Task: estimate the PBE0-1/3 result for a neutral Bi antisite on the Al site (site 2 of 2) in Al2BiLaO6 in R3 (40-atom host supercell).
Answer: theoretical largest energy gap near the Fermi level 4.031 eV and theoretical ε(lowest unoccupied) − ε(highest occupied) 4.031 eV

Q: What does r2SCAN meta-GGA give for a Co3Ni2(11-20) slab in R-3m (6.1 Å thick)?
A: The specific surface energy is 2.6 J m-2.

Q: What does DFT (PBEsol) give for K2MgGeS4 in C2?
A: The volume is 26 Å^3/atom.

Q: What does HSE06 hybrid DFT give for V substituting for Cr in BaCrS3 in P63/mmc (1 in 6)?
A: The near-Fermi-level density of states (DOS, window half-width ≈ 0.4 eV) is 0.144 states/eV per atom, the spin polarization P close to the Fermi level is 69.21 %, the net spin magnetisation per cell is 11.01 Bohr magnetons and the largest atomic spin magnetic moment is 2.638 Bohr magnetons.

Q: What does DFT-LDA give for a Ca2AuGa(110) slab in P4/mmm (10.1 Å thick) (remark: doubtful: it includes the strain energy of another functional's geometry)?
A: The specific surface energy is 0.8 J m-2.

Q: What does r2SCAN meta-GGA give for a Co4PdAl5(101) slab in P4/mmm (5.5 Å thick)?
A: The work function is 4.1 eV.

Task: estimate the r2SCAN meta-GGA result for a Hf3MnIr2(110) slab in P4/mmm (4.6 Å thick).
Answer: work function 4.1 eV

When undoped Cu2ZnGeS4 (I-4) is measured, the band gap is 2.25 eV (single crystal, spectroscopic ellipsometry at room temperature).
Task: estimate the HSE06 hybrid DFT result for a Cd_Ge center in kesterite Cu2ZnGeS4 (substitution level 1/4).
Answer: theoretical largest energy gap near the Fermi level 1.467 eV and theoretical ε(lowest unoccupied) − ε(highest occupied) 0.000 eV

Q: What does HSE06 hybrid DFT give for a NaAg2AsO4(100) slab in I-42m (4.9 Å thick)?
A: The theoretical energy gap is 2.5 eV.

Task: estimate the r2SCAN+D3(BJ) result for an ultrathin sheet of SnTaVS6 in Cm (number of layers: 1).
Answer: cleavage energy Ecl 0.4 J m-2

Q: What does r2SCAN meta-GGA give for a Cr_V center in Zr2TiVC4 in R3m (substitution level 1/4)?
A: The ΔE_sub is 1.2 eV.

Task: estimate the DFT (PBEsol) result for a neutral V_Zr center in ZrRuAu2 in P4/mmm (32-atom supercell, referenced to the pure elements).
Answer: E_form 4.2 eV

Task: estimate the r2SCAN meta-GGA result for the (11-20) surface of LaNiSi2 in R-3m (7.8 Å film).
Answer: near-Fermi-level density of states (DOS, window half-width ≈ 0.2 eV) 0.381 states/eV per atom

Task: estimate the r2SCAN+rVV10 result for Pb substituting for In (site 6 of 6) in In6P2AsSb3 in Pmm2 (1 in 12).
Answer: ΔE_sub 1.2 eV

Task: estimate the HSE06 hybrid DFT result for Cs2RbAg3As2 in R-3m.
Answer: D_calc 5.098 g/cm³, mean NN distance 3.001 Å, lattice constant a 6.502 Å, c-axis length 22.02 Å, mean separation ⟨d⟩ between cesium and its 14 closest neighbors 3.873 Å and mean separation ⟨d⟩ between rubidium and its 14 closest neighbors 4.126 Å

Task: estimate the DFT (PBEsol) result for a Ge_Al center in chalcopyrite AgAlSe2 (substitution level 1/10).
Answer: net spin magnetisation per cell 0.926 Bohr magnetons and largest atomic spin magnetic moment 0.134 Bohr magnetons

Q: What does r2SCAN meta-GGA give for MgZnSe2 in I-42d?
A: The theoretical largest energy gap near the Fermi level is 2.592 eV and the theoretical ε(lowest unoccupied) − ε(highest occupied) is 2.592 eV.

Task: estimate the r2SCAN meta-GGA result for a neutral V_O center in Sr2MoAlO6 in Fm-3m (supercell size: 40 atoms).
Answer: average outward breathing displacement of the defect's nearest neighbours 0.029 Å and largest host-atom relaxation distance 0.130 Å

Q: What does r2SCAN meta-GGA give for Sn substituting for Sb (5-fold site) in CuTi2Sb3 in P-4m2 (1 in 12)?
A: The near-Fermi-level density of states (DOS, window half-width ≈ 0.4 eV) is 0.686 states/eV per atom.

Task: estimate the EAM (force field) result for Co3Pt3Ni in R3m.
Answer: lowest optical phonon frequency at Γ (imaginary shown as negative) 38.50 cm^-1

Q: What does DFT-LDA give for a neutral C_i center in Hf4Nb2C3N3 in P2/m (supercell size: 24 atoms)?
A: The near-Fermi-level density of states (DOS, window half-width ≈ 0.4 eV) is 0.282 states/eV per atom.

Task: estimate the DFT (PBEsol) result for a neutral V_Mo center (site 2 of 2) in HfMo2N3 in P6_322 (supercell size: 36 atoms).
Answer: near-Fermi-level density of states (DOS, window half-width ≈ 0.4 eV) 0.376 states/eV per atom

Q: What does r2SCAN meta-GGA give for Ti3In in Pmmn?
A: The lattice constant a is 4.786 Å, the length of lattice vector b is 5.709 Å, the c-axis length is 5.275 Å, the D_calc is 5.954 g/cm³, the mean NN distance is 2.836 Å and the shortest interatomic distance d_min is 2.817 Å.

Q: What does HSE06 hybrid DFT give for CoAlGe in P4/nmm?
A: The near-Fermi-level density of states (DOS, window half-width ≈ 0.2 eV) is 0.246 states/eV per atom, the spin polarization P close to the Fermi level is 2.85 % and the largest atomic spin magnetic moment is 0.882 Bohr magnetons.